Calculated properties

Formula & Symmetry & System & Theory & Remark & Volume [A^3/atom] & lab value \\
\hline
HfNbN2 & P4/mmm & - & r2SCAN & - & 11.3 & - \\
YVSe4 & Cmc21 & at 1.5 GPa & PET-OMat-S (machine-learned potential) & - & 23.4 & - \\
rhombohedral silver bismuth diselenide & - & -1.5% uniaxial deformation along [0001] & MACE-MPA-0 (machine-learned potential) & - & 25.2 & unstrained AgBiSe2 (R-3m): volume = 24.77 Å³/atom (diffraction) \\
Mn2NBr & R-3m & - & r2SCAN & not the ground state; doubtful & 15.9 & - \\
Mg2InAlO5 & P63/mmc & - & PBEsol & - & 11.4 & - \\
AgBiPBr & Pm & pressure: 1.5 GPa & PBE & - & 24.4 & - \\
delta2-molybdenum mononitride & - & +1% (0001) biaxial strain & PBE & - & 10.2 & unstrained MoN (P63mc): volume = 10.01 Å³/atom (diffraction) \\
Mg2ZnO3 & I4/mmm & +0.75% (001) biaxial strain & rigid-ion Morse (force field) & - & 9.5 & - \\
PbSi2 & P3m1 & - & PBEsol & - & 25.8 & - \\
ordered Zr0.5Ti0.5O2 & I-4m2 & -1% (001) biaxial strain & r2SCAN & - & 12.8 & - \\
Cu2GeO2 & C2/c & - & MACE-MPA-0 (machine-learned potential) & - & 13.3 & - \\
ScGaO3 & C2/m & - & PBE & - & 11.3 & - \\
KLaHf2O6 & P4/mmm & pressure: 6 GPa & r2SCAN+D3(BJ)-ATM & - & 13.3 & - \\
LiBiO3 & R32 & - & PBEsol & - & 11.9 & - \\
B4PAsSb2 & Cm & - & PET-OMAD-S (machine-learned potential) & - & 15.0 & - \\
NbOCl3 (niobium(V) oxychloride) & P42/mnm & pressure: 1.5 GPa & r2SCAN+D3(BJ) & - & 21.1 & NbOCl3 (P42/mnm) at ambient pressure: volume = 23.40 Å³/atom (diffraction) \\
CoNiGeSi & P4mm & -3% (100) biaxial strain & PBEsol & - & 11.8 & - \\
ordered Ge0.1875Si0.8125 & Cm & - & Tersoff (force field) & - & 20.5 & - \\
In6AlAs7 & I-4m2 & - & PET-OMAD-S (machine-learned potential) & - & 27.4 & - \\
dhcp Al & P63/mmc & - & rSCAN & - & 16.1 & Al (Fm-3m): volume = 16.60 Å³/atom (diffraction) \\
ordered W0.875Mo0.125 & C2/m & - & EAM (force field) & - & 15.9 & - \\
Ga6PSb5 & Cm & - & PET-OMAD-S (machine-learned potential) & - & 26.9 & - \\
ordered Ge0.5Si0.5C & P-6m2 & -1% uniaxial deformation along [0001] & PBEsol+D3(BJ)-ATM & - & 13.8 & - \\
BaB6 (barium boride) & Pm-3m & - & MACE-MPA-0 (machine-learned potential) & - & 11.0 & volume = 11.11 Å³/atom (diffraction) \\
Cd2GeZnO4 & Amm2 & at 6 GPa & LDA & - & 11.6 & - \\
Na2FeCdAs2 & P-4m2 & ferromagnetic & PBEsol & - & 20.7 & - \\
TiLi2Al & Fm-3m & - & SevenNet-l3i5 (machine-learned potential) & - & 15.1 & - \\
ReNi2Zn & Pmmm & - & optB88-vdW & - & 12.4 & - \\
WRuP2I2 & P-6m2 & - & rev-vdW-DF2 & - & 20.4 & - \\
TaNb2C3 & P-6m2 & - & PET-OMat-S (machine-learned potential) & - & 11.7 & - \\
wurtzite ZnSe & P63mc & +1% biaxial strain in the (0001) plane & PBEsol & - & 22.6 & unstrained ZnSe (P63mc): volume = 22.39 Å³/atom (diffraction) \\
Co2Ni2GeSi3 & Pm & - & PBEsol & - & 11.9 & - \\